Simulation summary

According to DFT-r2SCAN, the (010) facet of AlNbO4 (aluminum niobate) (Pnc2, orthorhombic) (11.5 Å film) has a calculated direct band gap of 3.476 eV.
According to HSE06@PBE, a tetragonal silicon disulfide(110) slab (6.0 Å film) has a calculated direct band gap of 3.371 eV.
According to DFT-PBEsol, Cd4ZnS3Se2 (Imm2, orthorhombic) has a calculated direct band gap of 0.657 eV.
At the PBE0@PBE level, a K2NiF4-type barium orthoplumbate(001) slab (13.3 Å film) shows a calculated direct band gap of 3.680 eV.
At the DFT-r2SCAN level, a 2D sheet of MoSeTe (P63mc, hexagonal) (2 layers) shows a calculated direct band gap of 0.879 eV.
At the HSE06@PBE level, the (001) surface of CsAlBr4 (Pnma) (5.1 Å film) shows a calculated direct band gap of 5.644 eV.
According to DFT (LDA), the (111) facet of Cs2TeCl6 (cesium tellurium chloride) (Fm-3m, cubic) (11.6 Å film) has a calculated direct band gap of 2.560 eV.
According to rSCAN, the (0001) surface of hexagonal-diamond Ge (P63/mmc) (6.7 Å film, hydrogen-capped) has a calculated direct band gap of 0.642 eV.
According to r2SCAN+rVV10, a 2D sheet of rhombohedral molybdenum disulphide (2 layers) has a calculated direct band gap of 1.748 eV.
According to HSE06@PBE, a SnSiO4(010) slab (Cmmm, orthorhombic) (9.7 Å film) has a calculated direct band gap of 3.130 eV.
In the lab, InGaP2 (alloy, F-43m) shows a band gap of 1.9 eV (295 K). According to DFT (LDA), InGaP2 (indium gallium phosphide) (P3m1, trigonal) has a calculated direct band gap of 0.530 eV.
Experiment gives bulk Sb2S3 (Pnma) a smallest direct gap of 1.72 eV (single crystal, optical absorption). According to PBE+D3(BJ), a 2D sheet of Sb2S3 (antimony sulfide) (C2/m, monoclinic) (2 layers) has a calculated direct band gap of 1.038 eV.
According to DFT-PBE, a Ga2AlAs2Sb(010) slab (Cm, monoclinic) (6.3 Å film) has a calculated direct band gap of 0.669 eV.
As measured, bulk Ta2O5 (Amm2) has a band gap of 4.0 eV (powder, diffuse reflectance). At the DFT-HSE06 level, the (110) facet of Ta2O5 (tantala) (Cmmm, orthorhombic) (11.1 Å film) shows a calculated direct band gap of 4.376 eV.
According to HSE06@PBE, a 2D sheet of 3R-zirconium dichloride (2 layers) has a calculated direct band gap of 2.121 eV.
Experimentally, CdS (P63mc) has a band gap of 2.42 eV. At the PBE0@PBE level, wurtzite cadmium sulphide shows a calculated direct band gap of 2.683 eV.
According to HSE06@PBE, a sheet of PbPTe3 (R-3) (2 layers) has a calculated direct band gap of 1.635 eV.
In the lab, bulk CaSe (NaCl structure, Fm-3m) shows a smallest direct gap of 4.9 eV (2 K, at X). According to GLLB-SC, a B1 calcium selenide(001) slab (8.8 Å film) has a calculated direct band gap of 4.510 eV.
In experiments on bulk C (diamond, Fd-3m), the smallest direct gap is 7.02 eV (single crystal, 295 K, type IIb, optical). According to LAK, the (0001) surface of lonsdaleite (C) (P63/mmc) (10.4 Å film, hydrogen-capped) has a calculated direct band gap of 2.849 eV.
According to LAK, PbSbS2Br (C2/m, monoclinic) has a calculated direct band gap of 1.836 eV.
At the DFT-PBE level, a Si3CGe2(100) slab (Imm2, orthorhombic) (3.6 Å film) shows a calculated direct band gap of 1.319 eV.
In experiments on MgZnO2 (alloy, P63mc), the band gap is 4.5 eV (film). According to HSEsol, the (11-20) facet of MgZnO2 (magnesium zinc oxide) (R3m, rhombohedral) (9.8 Å film) has a calculated direct band gap of 3.489 eV.
At the HSE06@PBE level, the (100) surface of BiAlO3 (C2/m) (11.8 Å film) shows a calculated direct band gap of 3.782 eV.
According to DFT-PBEsol, the (11-20) facet of MgZnTe2 (magnesium zinc telluride) (P3m1, trigonal) (8.8 Å film) has a calculated direct band gap of 2.243 eV.
According to DFT-HSE06, an Al5P2As3(11-20) slab (R3m, rhombohedral) (8.0 Å film) has a calculated direct band gap of 2.185 eV.
According to DFT-PBE, the (001) facet of wulfenite (lead molybdate) (I41/a, tetragonal) (6.2 Å film) has a calculated direct band gap of 3.250 eV.
At the DFT-HSE06 level, the (11-20) facet of CdHgTe2 (cadmium mercury telluride) (P3m1, trigonal) (11.5 Å film) shows a calculated direct band gap of 1.580 eV.
According to DFT-r2SCAN, the (11-20) surface of Hg3S2Te (P3m1) (6.6 Å film) has a calculated direct band gap of 1.055 eV.
In experiments on bulk ZnS (2H, P63mc), the band gap is 3.91 eV (2 K, gap at Gamma). According to PBE+D3, the (11-20) surface of wurtzite ZnS (P63mc) (5.8 Å film) has a calculated direct band gap of 2.760 eV.
In the lab, bulk InN (P63mc) shows a band gap of 0.7 eV (300 K, direct). According to DFT-r2SCAN, a wurtzite indium nitride(10-10) slab (P63mc, hexagonal) (12.3 Å film) has a calculated direct band gap of 0.349 eV.
Experiment gives InAs (wurtzite, P63mc) a band gap of 0.48 eV (nanostructure, 10 K, polarized photocurrent spectroscopy). According to DFT (LDA), a wurtzite indium arsenide(11-20) slab (P63mc, hexagonal) (8.6 Å film) has a calculated direct band gap of 1.172 eV.
Experiment gives SrO (Fm-3m) a smallest direct gap of 5.79 eV (NaCl structure, 2 K, at X). At the DFT-HSE06 level, NaCl-type strontium oxide shows a calculated direct band gap of 4.876 eV.